DFT results

Within MACE-MPA-0 (machine-learned potential), Al6Si5 in R-3c (remark: without LO-TO splitting) is found to have a maximum zone-center phonon frequency (no LO-TO splitting) of 370 1/cm.
Within r²SCAN+D3(BJ), Mo2SSe2Te in Pm, No. 6 (+1% biaxial strain in the (001) plane) (remark: without LO-TO splitting) is found to have a maximum zone-center phonon frequency (no LO-TO splitting) of 398 1/cm.
Within PET-OMAD-S (machine-learned potential), Nb5Pb in Cmmm, No. 65 (remark: without LO-TO splitting) is found to have a maximum zone-center phonon frequency (no LO-TO splitting) of 221 1/cm.
Co2NiAl3 in P4/mmm, No. 123 was studied in EAM (force field) (remark: without LO-TO splitting), where its maximum zone-center phonon frequency (no LO-TO splitting) equals 298 1/cm.
Within LDA, LiIBr2 in R-3m, No. 166 (remark: without LO-TO splitting) is found to have a maximum zone-center phonon frequency (no LO-TO splitting) of 245 1/cm.
Li5PSe in P4/mmm, No. 123 was studied in PBEsol (remark: without LO-TO splitting), where its maximum zone-center phonon frequency (no LO-TO splitting) equals 458 1/cm.
tetragonal AgGaS2 (-1.5% uniaxial strain along [001]) was studied in PBEsol (remark: without LO-TO splitting), where its maximum zone-center phonon frequency (no LO-TO splitting) equals 355 1/cm. In the lab, unstrained AgGaS2 (I-42d) shows a highest zone-centre phonon of 368 cm⁻¹ (a transverse E mode).
Within PBEsol, tetragonal zircon BiVO4 in I41/amd (remark: without LO-TO splitting) is found to have a maximum zone-center phonon frequency (no LO-TO splitting) of 862 1/cm. In experiments on it, the highest zone-centre phonon is 858 cm⁻¹ (Raman).
Within PET-OMat-S (machine-learned potential), AlB2P2Sb in P3m1, No. 156 (remark: without LO-TO splitting) is found to have a maximum zone-center phonon frequency (no LO-TO splitting) of 698 1/cm.
Within r2SCAN, RbGeH2 in C2, No. 5 (remark: without LO-TO splitting) is found to have a maximum zone-center phonon frequency (no LO-TO splitting) of 1785 1/cm.
Sc2AlIn in Fm-3m, No. 225 was studied in AM05 (remark: without LO-TO splitting), where its maximum zone-center phonon frequency (no LO-TO splitting) equals 256 1/cm.
NbMoSeTe3 in P3m1, No. 156 (+3% biaxial strain in the (0001) plane) was studied in rVV10 (remark: without LO-TO splitting), where its maximum zone-center phonon frequency (no LO-TO splitting) equals 251 1/cm.
SO2 in P212121 (at 4 GPa) was studied in HSE06+D3(BJ) (remark: without LO-TO splitting), where its maximum zone-center phonon frequency (no LO-TO splitting) equals 1381 1/cm. As measured, SO2 (Aea2) at ambient pressure has a highest zone-centre phonon of 1322 cm⁻¹ (infrared absorption).
Within PBEsol, HgZn3Te4 in P3m1, No. 156 (remark: without LO-TO splitting) is found to have a maximum zone-center phonon frequency (no LO-TO splitting) of 191 1/cm.
Within PET-OMAD-S (machine-learned potential), TiNbMo2 in Fm-3m, No. 225 (remark: without LO-TO splitting) is found to have a maximum zone-center phonon frequency (no LO-TO splitting) of 273 1/cm.
Within r2SCAN, ScAlN2 in P3m1, No. 156 (-2.4% biaxial strain in the (0001) plane) (remark: without LO-TO splitting) is found to have a maximum zone-center phonon frequency (no LO-TO splitting) of 796 1/cm.
Na2AgAuTe2 in P-6m2, No. 187 was studied in r2SCAN (remark: without LO-TO splitting), where its maximum zone-center phonon frequency (no LO-TO splitting) equals 166 1/cm.
Within PBEsol, Be2Cd3S3Te2 in R3m (remark: without LO-TO splitting) is found to have a maximum zone-center phonon frequency (no LO-TO splitting) of 582 1/cm.
Zn5Cu4 in I4/mmm, No. 139 (at 4 GPa) was studied in r2SCAN (remark: without LO-TO splitting), where its maximum zone-center phonon frequency (no LO-TO splitting) equals 215 1/cm.
Within PET-OMat-S (machine-learned potential), Mg2Pb3S5 in R-3m, No. 166 (remark: without LO-TO splitting) is found to have a maximum zone-center phonon frequency (no LO-TO splitting) of 319 1/cm.
Ga2SeS in R3m, No. 160 was studied in rVV10 (remark: without LO-TO splitting), where its maximum zone-center phonon frequency (no LO-TO splitting) equals 324 1/cm. In experiments on GaSe0.5S0.5 (alloy, layered hexagonal, P63/mmc), the highest zone-centre phonon is 340 cm⁻¹ (Raman spectroscopy).
La2CuZn in Pmm2 was studied in PBEsol (remark: without LO-TO splitting), where its maximum zone-center phonon frequency (no LO-TO splitting) equals 160 1/cm.
AlB2-type MgB2 in P6/mmm, No. 191 (+1.5% uniaxial strain along [11-20]) was studied in HSE06 (remark: without LO-TO splitting), where its maximum zone-center phonon frequency (no LO-TO splitting) equals 731 1/cm.
Within HSE06, AuSn2 in I4/mcm, No. 140 (remark: doubtful: it relaxed to a cell whose proportions differ from the given one's by over 8%; without LO-TO splitting) is found to have a maximum zone-center phonon frequency (no LO-TO splitting) of 129 1/cm.